Computed values

crystal & symmetry & case & lab value & theory & remark & highest-frequency Γ mode without LO–TO splitting [cm^-1] \\
\hline
AlSb & P42/mnm & - & AlSb (F-43m): highest zone-centre phonon = 319 cm⁻¹ (infrared reststrahlen reflectivity) & PET-OMat-S (machine-learned potential) & without LO-TO splitting & 320 \\
Mg4S5Se3Zn4 & R3m & - & - & PET-OMAD-S (machine-learned potential) & without LO-TO splitting & 389 \\
Sc2O3 & C2/m & - & Sc2O3 (Ia-3): highest zone-centre phonon = 669 cm⁻¹ (powder, Raman) & HSE06 & without LO-TO splitting & 684 \\
N & C2221 & at 3 GPa & N2 (Pa-3) at ambient pressure: highest zone-centre phonon = 2328 cm⁻¹ (Raman) & vdW-DF3-opt1 & without LO-TO splitting & 2375 \\